Benchmark for AgRhO2 (R-3m)

Lattice constant a. Calculations give 2.989 Å with DFT-PBEsol and 3.05 Å with DFT-r2SCAN. Experiment gives 3.069 Å (powder X-ray diffraction).

Band gap. Calculations give 1.05 eV with mBJ, 0.47 eV with SCAN, 0.00 eV with WC, 0.35 eV with DFT-r2SCAN and 0.00 eV with DFT-PBEsol. Measurements give 1.7 eV (optical gap, the onset of absorption, at an unstated temperature, by diffuse reflectance, on a powder in KBr).

Lattice constant c. Calculations give 17.73 Å with DFT-r2SCAN and 18.56 Å with DFT-PBEsol. Measurements give 18.591 Å (powder X-ray diffraction).